Calculated properties

crystal & space group & case & theory & remark & result & lab value \\
\hline
PrTiN2 & Pmmn & - & anisotropic Eliashberg theory in r2SCAN & - & anisotropic Eliashberg Tc with the r2SCAN functional (incl. SOC correction, if any) 12.8 K & - \\
A15 V3Pt & Pm-3n & (321) surface & r²SCAN & - & electron work function 4.05 eV & - \\
N$_2$NbZr & R-3m & - & r2SCAN, for the best-conducting or the mean polarisation & above a zero of ε1 at 3.66 eV that is too damped to count & lowest plasmon energy (best-conducting or mean polarization) 15.59 eV & - \\
Cu2Zn3Sb4O16 & P1 & - & r2SCAN's bands fitted to HSE06's (with spin-orbit coupling) & - & SOC-included HSE06 gap of the input bands 2.04 eV & - \\
chalcopyrite zinc tin arsenide & - & - & r2SCAN+rVV10 & - & computed bandgap 0.35 eV & band gap = 0.7 eV \\
Au$_3$GeY$_4$ & Amm2 & - & r²SCAN & - & B$_0$ 88 GPa & - \\
BFe$_6$Ge$_2$ & P-62m & - & r²SCAN & - & magnetic moment 1.52 μB per atom & - \\
BeO$_3$Zn$_2$ & Cmc2$_1$ & - & HSE & - & magnetic moment 0.00 μB per atom & - \\
dehydroxylated pyrophyllite (Al$_2$O$_{11}$Si$_4$) & - & - & r2SCAN+rVV10 & - & B$_0$ 57 GPa & - \\
Ge$_2$O$_6$Zr & P-31m & carriers: electrons & PBEsol, with HSE06's band energies & - & acoustic-mode share of the resistance to electron transport, to the nearest 5 percent 5 %; electron density-of-states effective mass (HSE06) 3.77 m_0 & - \\
La2CdGe3 & Pnma & - & Meep, on r2SCAN & - & wire grid polarizer contrast ratio at 193 nm 14.3 dB; 193 nm transmittance as a wire-grid polarizer 29 % & - \\
Ga$_2$ScZr$_2$ & P4/mbm & (1 1 1) surface & r²SCAN & - & surface formation energy 1.77 J/m² & - \\
BaNaSbSe$_3$ & P2$_1$/c & - & r2SCANh & - & average volume per atom 30.8 Å³/atom & volume = 30.18 Å³/atom (296 K, diffraction) \\
cubic perovskite barium zirconate & - & - & an independent-particle absorption spectrum (r2SCAN, shifted to HSE06's gap) & - & computed blueshift of the optical absorption onset from the electronic band gap 0.31 eV; birefringence at 589 nm 0.000; refractive index at a wavelength of 589 nm 2.08 & - \\
H$_7$Mn$_4$ & P2$_1$/m & - & r2SCAN+rVV10 & - & crystal density 4.25 g/cm^3; signed distance to the hull of all other phases (positive above) -16 meV per atom; cohesive energy (E$_{coh}$) 2.83 eV per atom & - \\
Cu$_2$S$_3$SeSiZn & Cm & - & r2SCAN+rVV10 & - & ΔH$_f$ -0.62 eV per atom & - \\
HCFC-31 & P2$_1$ & - & HSE & - & computed bandgap 7.70 eV & - \\
triclinic Er$_{2}$CuGe$_{4}$O$_{12}$ & No. 2 & - & r²SCAN & 4f moments left out; the magnetic order is undecided & largest atomic magnetic moment 0.71 Bohr magnetons; magnetization 0.00 T; energy by which FM order is favored over the best competing order 0.0 meV per magnetic atom & - \\
Cs$_2$Se$_3$Te & P2$_1$/c & - & r2SCAN+rVV10 & - & largest principal value of the r2SCAN BTE lattice thermal conductivity tensor at 300 K 0.29 W m-1 K-1 & - \\
rubidium hexafluoroantimonate & R-3 & - & r2SCAN+rVV10 & - & B$_0$ 23 GPa & - \\
GeSc$_2$Te$_4$ & C2/m & - & r2SCAN+rVV10 & - & a-axis lattice thermal conductivity at 300 K (r2SCAN, phonon BTE) 1.05 W m-1 K-1; lattice thermal conductivity along the b axis at 300 K (BTE, r2SCAN) 1.36 W m-1 K-1; c-axis phonon thermal conductivity κ$_{ph}$ at T = 300 K (Boltzmann transport equation, r²SCAN meta-GGA) 1.10 W m-1 K-1; phonon mean free path at which the normalized cumulative κ$_L$ reaches 0.5 (BTE with r2SCAN, T = 300 K) 11.6 nm; average lattice thermal conductivity κ$_L$ at 300 K without isotope scattering (Boltzmann transport equation, r2SCAN) 1.17 W m-1 K-1; four-phonon contribution to the total scattering rate of heat-carrying phonons at 300 K (BTE, r2SCAN) 13.0 % & - \\
Ho$_2$Mg & I4/mmm & - & r2SCAN+rVV10 & - & mean imaginary relative permittivity ε″ due to interband transitions in the 800–2500 nm range 33.8; average 700–1350 nm optical absorption per particle volume for a small spherical nanoparticle in water 6.5 μm² per μm³; average 400–700 nm optical absorption per particle volume for a small spherical nanoparticle in water 16.7 μm² per μm³ & - \\
BaLaCuSe3 & Pnma & (012) surface & r2SCAN+rVV10 & - & surface formation energy 0.68 J/m² & - \\
Cu2AlS3 & Cc & - & Boltzmann equation in r2SCAN+rVV10 & without scattering by electrons; metallic, and in good metals electrons carry most of the heat; the lattice part leaves out scattering by electrons, so may be too high & κ$_{lat}$ anisotropy (most conductive over least conductive direction) at T = 300 K in r2SCAN with a dispersion correction 1.18; lowest directional κ$_L$ at 300 K (r2SCAN+vdW) 10.34 W m-1 K-1; lattice thermal conductivity (κ$_{xx}$ + κ$_{yy}$ + κ$_{zz}$)/3 at 300 K (r2SCAN, BTE) 11.21 W m-1 K-1 & - \\
KOsO3 & Pm-3m & - & r²SCAN & - & B$_0$ 213 GPa & - \\
Mn$_2$O$_5$V & Pnma & - & HSE & - & computed bandgap 1.19 eV & - \\
MgIrF6 & R-3 & - & r²SCAN & - & average volume per atom 12.5 Å³/atom & - \\
B$_3$O$_8$Rb$_2$Sb & P2$_1$/c & - & r2SCANh & - & computed bandgap 5.55 eV & - \\
potassium tetratitanate & C2/m & - & G0W0@r2SCAN, with spin-orbit coupling where it matters, averaged at 300 K, over all directions & - & ⟨m$_e$*⟩ (G₀W₀) 2.97 m_0 & - \\
enstatite (magnesium metasilicate) & - & - & HSE & - & computed lowest direct bandgap 6.77 eV & band gap = 8.8 eV (enstatite, 300 K, normal-incidence specular reflectance) \\
ScAgIn2 & P4/mmm & - & r2SCAN, for the best-conducting or the mean polarisation & - & lowest plasmon energy (best-conducting or mean polarization) 11.80 eV & - \\
Fe4Ge & I4/m & (121) surface & r²SCAN & - & surface formation energy 1.88 J/m² & - \\